Simulation summary

| crystal | space group | case | method | remark | result | lab value |
|---|---|---|---|---|---|---|
| ordered HfGe0.5Si0.5O4 | #119 | keeping the Hf2SnSiO8 lattice | GGA-PBEsol | - | bulk modulus K 167 GPa | - |
| ordered Zn0.5Hg0.5S | #123 | - | GGA-PBEsol | - | E_form -0.2 eV atom⁻¹ | - |
| WZ indium(III) arsenide | - | - | MACE-MPA-0+D3(BJ) (machine-learned potential) | - | second-order elastic constant C44 19.37 GPa; Voigt-Reuss-Hill Poisson ratio ν_VRH 0.331; empirically estimated Vickers hardness 3.326 GPa; polycrystalline longitudinal sound velocity 3.985 km/s; aggregate shear-wave velocity V_S 2.005 km/s; elastic Debye temperature θ_D 218.5 K | InAs (F-43m): Poisson's ratio 0.282 (isotropic average of measured elastic constants), longitudinal speed of sound 4.28 km/s, transverse speed of sound 2.35 km/s; InAs (zinc blende, F-43m): microindentation hardness 330 kgf/mm² (20 g load, PMT-3 microhardness tester), Debye temperature 247 K |
| MoRe3 | Pmm2 | - | GGA-PBE | - | mean atomic volume 15 Å3/atom | - |
| rock-salt lithium chloride | #225 | (001) in-plane biaxial strain of +1% | LDA | - | relative permittivity ε_r (electronic contribution, averaged over directions) 3.082; orientationally averaged refractive index in the long-wavelength limit 1.756; refractive index difference n_e − n_o -0.003 | unstrained LiCl (rocksalt, Fm-3m): electronic permittivity 2.7 (long-wavelength electronic), refractive index 1.66 (single crystal) |
| h-BN | P63/mmc | - | HSE | - | calculated lowest direct bandgap 4.847 eV | BN (hexagonal layered, P63/mmc): smallest direct gap 6.36 eV (film, 300 K, photocurrent excitation spectroscopy) |
| titanium molybdenum nitride (TiMoN2) | #187 | - | PET-MAD-S 1.6 (machine-learned potential) | - | E_form -1.2 eV atom⁻¹ | - |
| delafossite copper tantalum nitride | - | - | TPSS | - | calculated energy band gap 0.5 eV | band gap 1.5 eV (delafossite, powder, diffuse reflectance) |
| TaNb5N6 | P-62m | -0.8% biaxial strain in the (0001) plane | r²SCAN | - | N(E) within ~0.4 eV of E_F 0.169 states/eV per atom | - |
| Mn-Ni compound MnNi | #38 | - | GGA-PBEsol | - | mean atomic volume 11 Å3/atom | MnNi (P4/mmm): volume 11.89 Å³/atom (diffraction) |
| Pt-Al compound Pt2Al3 | #164 | - | GGA-PBE | without LO-TO splitting | maximum zone-center phonon frequency (no LO-TO splitting) 344 cm^-1 | - |
| half-Heusler HfPtGe | - | - | GGA-PBEsol | - | bulk modulus K 164 GPa | - |
| CrTiCN | #6 | - | LAK | - | N(E) within ~0.4 eV of E_F 0.146 states/eV per atom; largest local spin magnetic moment μ_spin 2.518 μ_B | - |
| fluorite-type CoSi2 | Fm-3m | - | GFN1-xTB (tight binding) | without LO-TO splitting | maximum zone-center phonon frequency (no LO-TO splitting) 337 cm^-1 | - |
| SrZrPd2Bi2 | R3m | +0.5% uniaxial strain along [1-100] | GGA-PBEsol | doubtful: the gap is so narrow that the bands may be crossed or inverted | calculated energy band gap 0.0 eV | - |
| TlBPAs | #160 | (11-20) in-plane biaxial strain of -1% | PET-OMAD-S (machine-learned potential) | - | mean atomic volume 20 Å3/atom | - |
| scandium lead tantalum oxide (ScPb2TaO6) | #12 | - | PET-OMat-S (machine-learned potential) | - | bulk modulus K 152 GPa | - |
| strontium zirconium nitride (SrZrN2) | #129 | external pressure of 20 GPa | r²SCAN | - | mean atomic volume 15 Å3/atom | - |
| W-Pt compound WPt3 | #139 | (001) in-plane biaxial strain of -1.5% | GGA-PBE | - | lowest zone-center optical phonon frequency (negative if imaginary) 106.3 cm^-1 | - |
| ordered Cd0.5Hg0.5S0.5Se0.5 | #156 | - | HSE | - | calculated energy band gap 0.5 eV | - |
| ordered Ta0.8Nb0.2C | #166 | (0001) in-plane biaxial strain of -1% | GGA-PBE | - | out-of-plane strain ε_⊥ for the (0001) orientation 0.745 % | - |
| Ru-Co-Ag compound Ru3Co6Ag5 | #156 | - | SevenNet-0 (machine-learned potential) | - | mean atomic volume 14 Å3/atom | - |
| Mn-Pt-Pd-Ni compound MnPtPdNi | #47 | sheared by +1.8% between the [001] and [100] axes | PW91 | - | total magnetic moment per atom 1.2 Bohr magnetons per atom | - |
| Pb6S3Se2Te | #10 | under uniaxial strain of -2% in the [100] direction | PET-OMat-S (machine-learned potential) | - | mean atomic volume 29 Å3/atom | - |
| Ga4As3P | Cm | -2% biaxial strain in the (001) plane | GFN1-xTB (tight binding) | - | mean atomic volume 23 Å3/atom | - |
| Mn-Fe-Co compound MnFe4Co3 | #35 | +1.5% biaxial (001) strain at constant perpendicular cell length | MEAM (force field) | - | E_strain 6.612 meV atom⁻¹; average in-plane normal stress (+ tensile, − compressive) 5.897 GPa | - |
| PtPb | P63/mmc | - | MACE-MPA-0 (machine-learned potential) | - | mean atomic volume 23 Å3/atom | volume 21.49 Å³/atom (diffraction) |
| titanium platinum silicide (TiPtSi2) | #47 | - | PBE+SOC | - | N(E) within ~0.2 eV of E_F 0.545 states/eV per atom; average Fermi velocity 4.307 10⁵ m/s | - |
| HgClI | #115 | - | RPBE+D3 | - | calculated energy band gap 0.9 eV | - |
| ordered GeSe0.5Te0.5 | #123 | - | GGA-PBEsol | - | second-order elastic constant C44 28.32 GPa; Voigt-Reuss-Hill Poisson ratio ν_VRH 0.197; polycrystalline longitudinal sound velocity 4.478 km/s; aggregate shear-wave velocity V_S 2.752 km/s; elastic Debye temperature θ_D 315.3 K | - |
| TiMoCN | R3m | - | MACE-MPA-0 (machine-learned potential) | - | E_form -0.8 eV atom⁻¹ | - |
| aluminum scandium nitride (AlSc2N3) | #71 | under uniaxial strain of +0.5% in the [001] direction | PET-MAD-S 1.6 (machine-learned potential) | - | E_strain 0.371 meV atom⁻¹; longitudinal stress in uniaxial tension (+) or compression (−) 2.235 GPa | - |